## ScGaWO₆ in P3̄1c
MACE-MPA-0+D3(BJ) (machine-learned potential) results
Voigt–Reuss–Hill shear modulus: 82.18 GPa
modulus of elasticity (Hill average): 214.2 GPa
elastic stiffness coefficient c11: 326.8 GPa
elastic stiffness coefficient c12: 148.4 GPa
elastic stiffness coefficient c13: 113.7 GPa
elastic stiffness coefficient c33: 248.9 GPa

## WPtHg in P4/nmm
HSE06 results
volume: 17.4 Å^3/atom

## SrCa₂As₂ in P3̄m1, (0001)-plane biaxial strain: +1.2%
PET-OMat-S (machine-learned potential) results
E_strained − E_unstrained: 1.841 meV atom⁻¹
average in-plane normal stress (+ tensile, − compressive): 0.778 GPa

## ordered Hf₀.₅Zr₀.₅Si in Amm2
PET-OMAD-S (machine-learned potential) results
ΔEf: -0.96 eV/atom

## Ba₃HfSnPbO₉ in P3m1
PBEsol results
remark: without LO-TO splitting
highest phonon wavenumber at q = 0 (without LO–TO splitting): 765 cm-1

## ScZrRh₂ in P4/mmm
PBEsol results
room-temperature resistivity: 19.7 micro-ohm cm

## L12 TiNi₃
MEAM (force field) results
volume: 11.6 Å^3/atom
experiment: TiNi3 (P63/mmc): volume = 11.67 Å³/atom (diffraction)

## ordered CaCdSi₀.₅Ge₀.₅ in Imma
HSE06 results
calculated bandgap energy: 0.00 eV

## Zn₂CuAl in Cmmm
LDA results
remark: doubtful: it includes the strain energy of another functional's geometry
ΔEf: -0.01 eV/atom

## Ca3AgIn2 in P4/mmm
HSE06 results
volume: 28.0 Å^3/atom

## InBi in P4/nmm
CHGNet 0.3.0 (machine-learned potential) results
remark: doubtful: it relaxed to a cell whose proportions differ from the given one's by over 8%
volume: 30.9 Å^3/atom
experiment: volume = 29.88 Å³/atom (diffraction)

## ZrSiC₂ in P3m1, (0001)-plane biaxial strain: -2.4%
r2SCAN0 results
calculated bandgap energy: 1.78 eV

## RhAl₃ in Cmcm, lattice fixed to that of AgAl₃
PBEsol results
average DOS within approximately ±0.2 eV of the Fermi level: 0.447 states/eV per atom

## YLuAl₂ in P4/mmm
HSE06 results
calculated bandgap energy: 0.00 eV

## K2MnCl4Br2 in I4/mmm
HSE06 results
lowest optical-branch frequency at the BZ center (negative for an imaginary mode): -30.89 cm-1

## K₂MgZnSTe₂ in Cm
r2SCAN results
ε(0): 9.1

## CdHgZnSe₃ in Cm
PBEsol results
bulk modulus B: 54 GPa

## KRb₃Br₃ClF₄ in Amm2
PBEsol results
remark: doubtful
reciprocal of the direction-averaged inverse hole effective mass: 2.410 m_0

## L12 CrNi₃
r2SCAN+SOC results
average DOS within approximately ±0.2 eV of the Fermi level: 1.079 states/eV per atom
largest local spin magnetic moment μ_spin: 2.801 μB
largest absolute orbital contribution to an atom's magnetic moment: 0.026 μB

## FeSi-type RuSi in P213, +3% uniaxial strain along [001], other dimensions held
HISS results
calculated minimum direct band gap: 1.113 eV
E_strained − E_unstrained: 13.44 meV atom⁻¹
uniaxial normal stress (compression negative): 10.62 GPa
experiment: unstrained RuSi (P213): band gap = 0.26 eV (electrical transport)

## ScZn₃ in P6₃/mmc
PBEsol results
room-temperature resistivity: 22.2 micro-ohm cm

## epsilon-Ti₂N in P4₂/mnm, (110)-plane biaxial strain: -3%
r2SCAN-L results
volume: 11.8 Å^3/atom
experiment: unstrained Ti2N (P42/mnm): volume = 12.37 Å³/atom (diffraction)

## Al₄SeS₃Cl₄ in P3m1
rVV10 results
volume: 24.2 Å^3/atom

## Cu6Zn2N in P4/mmm
HSE06 results
calculated bandgap energy: 0.00 eV

## BaCa2Ta2O8 in R3m
r2SCAN+D3(BJ) results
remark: doubtful: it includes the strain energy of another functional's geometry
ΔEf: -3.16 eV/atom

## Pb5CdSe3Te3 in P3m1
PET-MAD-S 1.6 (machine-learned potential) results
ΔEf: -0.58 eV/atom

## CuHg₂GaSe₄ in I4̄
r2SCAN results
lowest optical-branch frequency at the BZ center (negative for an imaginary mode): 28.71 cm-1

## Li2SiF6 in P-31m
vdW-DF2 results
bulk modulus B: 70 GPa

## LaPdNi₄ in Cmmm
PBEsol results
lowest optical-branch frequency at the BZ center (negative for an imaginary mode): 82.13 cm-1

## Ti₆HfNb₂In₃ in Cmmm, (001)-plane biaxial strain: +1.2%
HSE06 results
calculated bandgap energy: 0.00 eV

## PdPt2Bi2 in R-3m, -1% biaxial strain in the (0001) plane
LDA results
volume: 20.4 Å^3/atom

## NiAs-type MgSe
r2SCAN results
lattice parameter a: 3.841 Å
unit-cell parameter c: 6.404 Å
density: 4.192 g/cm^3
mean NN distance: 2.735 Å
shortest Mg–X distance (X any atom): 2.735 Å
experiment: MgSe (phase not stated): density = 4.21 g/cm³